{"compound": "PdPtCu2O4", "space_group": "P2/m", "system": "-2% uniaxial strain along [001]", "method": "r²SCAN", "volume [Å³/atom]": 11.1}
{"compound": "MgLa3O", "space_group": "Pm-3m", "system": "at 1 GPa", "method": "PBEsol", "volume [Å³/atom]": 25.3}
{"compound": "Hf2Zr2CN3", "space_group": "P3m1", "system": "+1.5% biaxial strain in the (0001) plane", "method": "MACE-MPA-0 (machine-learned potential)", "volume [Å³/atom]": 12.5}
{"compound": "TlBiSeTe", "space_group": "P-6m2", "method": "B3LYP", "volume [Å³/atom]": 35.3}
{"compound": "chalcopyrite AlAgS2", "measured": "volume = 20.80 Å³/atom (diffraction)", "method": "r²SCAN", "volume [Å³/atom]": 21.2}
{"compound": "SnCu2BeS4", "space_group": "I-42m", "method": "B3LYP", "volume [Å³/atom]": 19.5}
{"compound": "CaPbSn2O6", "space_group": "P4/mmm", "method": "r²SCAN", "volume [Å³/atom]": 13.3}
{"compound": "SnAlV6", "space_group": "Pm-3", "method": "LDA", "remark": "doubtful", "volume [Å³/atom]": 13.7}
{"compound": "NbBiO4", "space_group": "Cmc21", "system": "-1.5% biaxial strain in the (001) plane", "measured": "unstrained NbBiO4 (P-1): volume = 13.55 Å³/atom (diffraction)", "method": "PBEsol", "volume [Å³/atom]": 13.4}
{"compound": "Cd3SeTe2", "space_group": "P-3m1", "method": "PET-MAD-S 1.6 (machine-learned potential)", "volume [Å³/atom]": 26.4}
{"compound": "LaPdSn2", "space_group": "Cmcm", "method": "r2SCAN+SOC", "volume [Å³/atom]": 25.4}
{"compound": "PdYbAs", "space_group": "P-62m", "system": "at 6 GPa", "method": "r²SCAN", "volume [Å³/atom]": 17.8}
{"compound": "NiCo2Fe3Mn6", "space_group": "Cc", "method": "MEAM (force field)", "volume [Å³/atom]": 11.8}
{"compound": "RhBa4P", "space_group": "C2/m", "system": "-0.8% biaxial strain in the (001) plane", "method": "PBEsol", "volume [Å³/atom]": 44.7}
{"compound": "Sc5P4S", "space_group": "I4/mmm", "method": "HSE06", "volume [Å³/atom]": 18.4}
{"compound": "Mn5WSc4", "space_group": "P4/mmm", "system": "spins alternating (110) planes", "method": "PBEsol", "volume [Å³/atom]": 15.0}
{"compound": "WSe2", "space_group": "P-6m2", "measured": "WSe2 (P63/mmc): volume = 20.26 Å³/atom (diffraction)", "method": "PET-OMat-S+D3(BJ) (machine-learned potential)", "volume [Å³/atom]": 20.5}
{"compound": "C16H4Cl4N4", "space_group": "P-1", "system": "at 6 GPa", "measured": "C16H4Cl4N4 (P-1) at ambient pressure: volume = 12.89 Å³/atom (296 K, diffraction)", "method": "rVV10", "volume [Å³/atom]": 10.2}
{"compound": "CaTe", "space_group": "Pm-3m", "measured": "CaTe (Fm-3m): volume = 31.93 Å³/atom (diffraction)", "method": "MS-B86bl", "volume [Å³/atom]": 30.9}
{"compound": "WTa5Ag2", "space_group": "P-4m2", "method": "PBEsol", "volume [Å³/atom]": 17.1}
{"compound": "InAlAu2S4", "space_group": "P2221", "method": "PBEsol", "volume [Å³/atom]": 21.9}
{"compound": "BiTiPbNaO6", "space_group": "F-43m", "method": "WC", "volume [Å³/atom]": 13.0}
{"compound": "InHgAs", "space_group": "C2/m", "method": "r²SCAN", "volume [Å³/atom]": 24.3}
{"compound": "NiYb2BaO5", "space_group": "Immm", "system": "-0.75% uniaxial strain along [001]", "measured": "unstrained NiYb2BaO5 (Immm): volume = 13.11 Å³/atom (diffraction)", "method": "HSE06", "volume [Å³/atom]": 13.0}